Simulation summary

formula	space group	experiment	method	remark	result
tetragonal Mn2OIBr	I4mm, #107	-	r2SCAN	-	site magnetic moment (max.) 3.96 μ_B; saturation magnetic polarisation Js 0.00 T; energy gain of the FM state over the most stable alternative spin configuration -156.9 meV per magnetic atom
rhombohedral titanium dichloride	R-3m, #166	-	HSE06+D3	-	site magnetic moment (max.) 1.49 μ_B; saturation magnetic polarisation Js 0.00 T; energy gain of the FM state over the most stable alternative spin configuration -54 meV per magnetic atom
orthorhombic nickel aluminate	Imma, #74	-	r²SCAN+U	-	site magnetic moment (max.) 1.68 μ_B; saturation magnetic polarisation Js 0.00 T; energy gain of the FM state over the most stable alternative spin configuration -7 meV per magnetic atom
tetragonal ScCoSn	I4/mmm, #139	-	r2SCAN	the magnetic order is undecided	site magnetic moment (max.) 1.10 μ_B; saturation magnetic polarisation Js 0.00 T; abs((N_↑ − N_↓)/(N_↑ + N_↓)) at EF 0.0 %; energy gain of the FM state over the most stable alternative spin configuration -1.5 meV per magnetic atom
GdYb2Mg2	I4/mmm	-	PBE	-	site magnetic moment (max.) 7.21 μ_B; saturation magnetic polarisation Js 0.00 T; abs((N_↑ − N_↓)/(N_↑ + N_↓)) at EF 0.0 %; energy gain of the FM state over the most stable alternative spin configuration -4 meV per magnetic atom
monoclinic MnCoB2	P21/m, #11	Co0.5Mn0.5B (alloy, Pnma): saturation moment per atom = 0.4245 μB (VSM)	PBE	-	site magnetic moment (max.) 1.50 μ_B; saturation magnetic polarisation Js 0.71 T; abs((N_↑ − N_↓)/(N_↑ + N_↓)) at EF 59 %; energy gain of the FM state over the most stable alternative spin configuration 19 meV per magnetic atom
Sm3MnFe2O9	P1	-	r2SCAN	4f moments left out; the magnetic order is undecided	site magnetic moment (max.) 3.80 μ_B; saturation magnetic polarisation Js 0.24 T; abs((N_↑ − N_↓)/(N_↑ + N_↓)) at EF 11 %; energy gain of the FM state over the most stable alternative spin configuration -128 meV per magnetic atom
Co3Au5Ga4	P4/mmm	-	r2SCAN	-	site magnetic moment (max.) 0.92 μ_B; saturation magnetic polarisation Js 0.07 T; abs((N_↑ − N_↓)/(N_↑ + N_↓)) at EF 3 %; energy gain of the FM state over the most stable alternative spin configuration -3 meV per magnetic atom
tetragonal CrNi6Si	P4/mmm, #123	-	r2SCAN	-	site magnetic moment (max.) 2.62 μ_B; saturation magnetic polarisation Js 0.00 T; abs((N_↑ − N_↓)/(N_↑ + N_↓)) at EF 0.0 %; energy gain of the FM state over the most stable alternative spin configuration -17 meV per magnetic atom
monoclinic molybdenum tetrachloride	C2/m, #12	-	r²SCAN+rVV10	-	site magnetic moment (max.) 0.63 μ_B; saturation magnetic polarisation Js 0.10 T; abs((N_↑ − N_↓)/(N_↑ + N_↓)) at EF 100 %; energy gain of the FM state over the most stable alternative spin configuration 1 meV per magnetic atom
MnFeO3	Cc	-	r²SCAN+U	-	site magnetic moment (max.) 3.87 μ_B; saturation magnetic polarisation Js 0.00 T; energy gain of the FM state over the most stable alternative spin configuration -133 meV per magnetic atom
orthorhombic CrCoB	Pnma, #62	-	r2SCAN	-	site magnetic moment (max.) 1.94 μ_B; saturation magnetic polarisation Js 0.00 T; abs((N_↑ − N_↓)/(N_↑ + N_↓)) at EF 0.0 %; energy gain of the FM state over the most stable alternative spin configuration -141 meV per magnetic atom
tetragonal LaMn2P2	I4/mmm, #139	-	r2SCAN	-	site magnetic moment (max.) 3.48 μ_B; saturation magnetic polarisation Js 0.00 T; abs((N_↑ − N_↓)/(N_↑ + N_↓)) at EF 0.0 %; energy gain of the FM state over the most stable alternative spin configuration -202 meV per magnetic atom
orthorhombic Mn4FeOs	Cmmm, #65	-	r2SCAN	the magnetic order is undecided	site magnetic moment (max.) 3.60 μ_B; saturation magnetic polarisation Js 0.00 T; abs((N_↑ − N_↓)/(N_↑ + N_↓)) at EF 0.0 %
EuGa2Te4	I422	-	PBE	-	site magnetic moment (max.) 6.88 μ_B; saturation magnetic polarisation Js 0.00 T; abs((N_↑ − N_↓)/(N_↑ + N_↓)) at EF 0.0 %; energy gain of the FM state over the most stable alternative spin configuration -0.8 meV per magnetic atom
AgMo3O6(PO4)2	P21/m	-	r²SCAN+U	-	site magnetic moment (max.) 0.41 μ_B; saturation magnetic polarisation Js 0.00 T; energy gain of the FM state over the most stable alternative spin configuration -1 meV per magnetic atom
V2CoB2	Cmmm	-	PBE	-	site magnetic moment (max.) 1.26 μ_B; saturation magnetic polarisation Js 0.45 T; abs((N_↑ − N_↓)/(N_↑ + N_↓)) at EF 2 %; energy gain of the FM state over the most stable alternative spin configuration 13 meV per magnetic atom
Sr2Fe3O6I	Fmm2	-	r2SCAN	-	site magnetic moment (max.) 3.51 μ_B; saturation magnetic polarisation Js 0.00 T; energy gain of the FM state over the most stable alternative spin configuration -445 meV per magnetic atom
spinel cobalt ferrite	Fd-3m, #227	saturation magnetisation = 0.5 T (spinel, 300 K)	r²SCAN+rVV10	-	site magnetic moment (max.) 3.85 μ_B; saturation magnetic polarisation Js 1.08 T; abs((N_↑ − N_↓)/(N_↑ + N_↓)) at EF 8 %; energy gain of the FM state over the most stable alternative spin configuration -151 meV per magnetic atom
cubic TiFeBe4	F-43m, #216	-	r2SCAN	-	site magnetic moment (max.) 1.17 μ_B; saturation magnetic polarisation Js 0.00 T; abs((N_↑ − N_↓)/(N_↑ + N_↓)) at EF 99 %
Rb2Mn2OSe2	I4/mmm	-	r2SCAN	-	site magnetic moment (max.) 4.09 μ_B; saturation magnetic polarisation Js 0.00 T; energy gain of the FM state over the most stable alternative spin configuration -85 meV per magnetic atom
trigonal Fe2OsO6	P-31m, #162	-	r2SCAN	-	site magnetic moment (max.) 3.72 μ_B; saturation magnetic polarisation Js 1.03 T; abs((N_↑ − N_↓)/(N_↑ + N_↓)) at EF 84 %; energy gain of the FM state over the most stable alternative spin configuration 100.5 meV per magnetic atom
tetragonal Tl4NiOF4	P4/nmm, #129	-	r²SCAN+U	-	site magnetic moment (max.) 1.63 μ_B; saturation magnetic polarisation Js 0.00 T; energy gain of the FM state over the most stable alternative spin configuration -26 meV per magnetic atom
monoclinic Mn2O(PO4)	C2/c, #15	-	r²SCAN+U	the magnetic order is undecided	site magnetic moment (max.) 4.16 μ_B; saturation magnetic polarisation Js 0.00 T; energy gain of the FM state over the most stable alternative spin configuration -18.7 meV per magnetic atom
MnRh	Pbcm	MnRh (tetragonal CuAu (L1_0) type, P4/mmm): ordered moment = 2.3 μB (for Mn, 77 K, neutron diffraction)	PBE	-	site magnetic moment (max.) 3.22 μ_B; saturation magnetic polarisation Js 0.00 T; abs((N_↑ − N_↓)/(N_↑ + N_↓)) at EF 0.0 %; energy gain of the FM state over the most stable alternative spin configuration -325 meV per magnetic atom
cubic (NH4)2TcCl6	Fm-3m, #225	-	r²SCAN+rVV10	-	site magnetic moment (max.) 2.06 μ_B; saturation magnetic polarisation Js 0.00 T; energy gain of the FM state over the most stable alternative spin configuration -12 meV per magnetic atom
tetragonal NaYCu2O4	P4/mmm, #123	-	r²SCAN+rVV10	-	site magnetic moment (max.) 0.48 μ_B; saturation magnetic polarisation Js 0.00 T; energy gain of the FM state over the most stable alternative spin configuration -41.3 meV per magnetic atom
Cs2NiAs2	P21/c	-	r2SCAN	-	site magnetic moment (max.) 0.01 μ_B; saturation magnetic polarisation Js 0.02 T; abs((N_↑ − N_↓)/(N_↑ + N_↓)) at EF 22 %
CaCrF4	I4/mcm	-	r2SCAN	the magnetic order is undecided	site magnetic moment (max.) 3.06 μ_B; saturation magnetic polarisation Js 0.60 T; energy gain of the FM state over the most stable alternative spin configuration 0.0 meV per magnetic atom
monoclinic La4Fe3O12	C2, #5	-	r²SCAN+U	-	site magnetic moment (max.) 4.00 μ_B; saturation magnetic polarisation Js 0.44 T
tetragonal Cs2NaTeBr6	I4/mmm, #139	-	r²SCAN+rVV10	-	site magnetic moment (max.) 0.34 μ_B; saturation magnetic polarisation Js 0.00 T
orthorhombic FeTa2MoO8	Imm2, #44	-	r²SCAN+U	-	site magnetic moment (max.) 3.40 μ_B; saturation magnetic polarisation Js 0.00 T; energy gain of the FM state over the most stable alternative spin configuration -19 meV per magnetic atom